We ran r²SCAN on fct iron platinum and found that its K0 is 218 GPa. Experimentally, FePt (L1_0 tetragonal, P4/mmm) has a bulk modulus of 231 GPa (300 K, high-pressure synchrotron powder XRD).
We ran r²SCAN on ZnIn2GeN4 in I-42m and found that its K0 is 158 GPa.
When Zr5YN4 in C2/m, #12 is calculated with PBEsol, the K0 is 180 GPa.
We ran r²SCAN+rVV10 on Nd3SbTe2 in Immm, #71 and found that its K0 is 63 GPa.